Computed values

TaMo3S8 [Pmm2] / PBE+D3(BJ) / V/N 17.6 Å^3/atom
Sn₃S₂Se [P3̄m1] / PBEsol / V/N 24.5 Å^3/atom
RuPdZnPb [P4mm], -1.6% biaxial strain in the (001) plane / PET-MAD-S 1.6 (machine-learned potential) / V/N 16.1 Å^3/atom
ceria (ceric oxide) / PBEsol / V/N 13.1 Å^3/atom; vs experimental value: volume = 13.18 Å³/atom (298 K, diffraction)
Sr2Cu3InO7 [Pmmm], -1% uniaxial strain along [001] / PBE / V/N 12.6 Å^3/atom
Ba2AlTaO6 [P4/mmm] / SevenNet-0 (machine-learned potential) / V/N 13.2 Å^3/atom
NbMoN₂ [P3̄m1], ε_biax = +3% in the (0001) plane / PET-MAD-S 1.6 (machine-learned potential) / V/N 10.8 Å^3/atom
cobaltosic oxide (Co₃O₄) [Fd3̄m], ε_biax = +2.4% in the (111) plane / PBEsol / V/N 9.3 Å^3/atom; vs experimental value: unstrained Co3O4 (Fd-3m): volume = 9.37 Å³/atom (diffraction)
zinc tin diarsenide (ZnSnAs₂) [P3m1] / PBE / V/N 26.3 Å^3/atom; vs experimental value: ZnSnAs2 (I-42d): volume = 25.04 Å³/atom (diffraction)
AlB₇Sb₈ [P6̄m2] / PBE+D3(BJ) / V/N 22.7 Å^3/atom
RuCoNi2Si8 [P4/mmm] / PBE / V/N 13.7 Å^3/atom
MgAl [R-3m] / MEAM (force field) / V/N 19.9 Å^3/atom
delta-niobium(III) nitride / r2SCAN / V/N 10.7 Å^3/atom; vs experimental value: volume = 10.47 Å³/atom (diffraction)
ordered In₀.₅Al₀.₅Sb [R3m], external pressure of 8 GPa / PBEsol / V/N 28.0 Å^3/atom
KIn₂CP [P4mm] / PET-OMat-S (machine-learned potential) / V/N 26.3 Å^3/atom
LiBr [F-43m] / SevenNet-0+D3(BJ) (machine-learned potential) / V/N 24.3 Å^3/atom; vs experimental value: LiBr (Fm-3m): volume = 20.81 Å³/atom (diffraction)
Mg₆ZnO₇ [R3̄m], uniaxially strained by +2% along [112̄0] / PBEsol / V/N 9.5 Å^3/atom
AuSbS2 [R3m] / PBEsol / V/N 24.0 Å^3/atom
MnP-type CrP [Pnma] / PET-OMat-S (machine-learned potential) / V/N 12.2 Å^3/atom; vs experimental value: volume = 12.47 Å³/atom (diffraction)
Ni₂Pd [P3̄m1] / PBEsol (remark: doubtful) / V/N 12.0 Å^3/atom
RuNi₃GeSi₃ [Pm] / PET-OMat-S (machine-learned potential) / V/N 12.9 Å^3/atom
Al2PAs [R3m], +0.5% biaxial strain in the (0001) plane / GFN1-xTB (tight binding) / V/N 21.6 Å^3/atom
cubic double perovskite ScPb₂TaO₆ / PBEsol / V/N 13.3 Å^3/atom
ordered Cd₀.₅Zn₀.₅Sb₂ [F222] / PBE / V/N 30.6 Å^3/atom
tungsten mononitride (WN) [P6₃mc] / PBEsol / V/N 10.0 Å^3/atom; vs experimental value: WN (P-6m2): volume = 10.23 Å³/atom (diffraction)
LaMoP₃ [Ama2], external pressure of 1 GPa / PBEsol / V/N 22.7 Å^3/atom
ZnHgSeTe [R3m], -3% biaxial strain in the (10-10) plane / Stillinger-Weber (force field) / V/N 27.0 Å^3/atom
ordered Sc₀.₆₂₅Al₀.₃₇₅N [R3̄m], uniaxially strained by -3% along [11̄00] / PBEsol / V/N 9.9 Å^3/atom
ordered CoGe₀.₂₅Si₀.₇₅ [P2₁], external pressure of 7.5 GPa / SevenNet-0 (machine-learned potential) / V/N 10.9 Å^3/atom
2H-tungsten(IV) selenide [P6₃/mmc], ε_biax = +2% in the (0001) plane / r²SCAN+rVV10 / V/N 21.3 Å^3/atom; vs experimental value: unstrained WSe2 (P63/mmc): volume = 20.15 Å³/atom (diffraction)
Ge₇Si₅ [Cm], ε_biax = -1.2% in the (001) plane / Tersoff (force field) / V/N 21.1 Å^3/atom
TlGeVO5 [C2/c] / PBE+U / V/N 13.0 Å^3/atom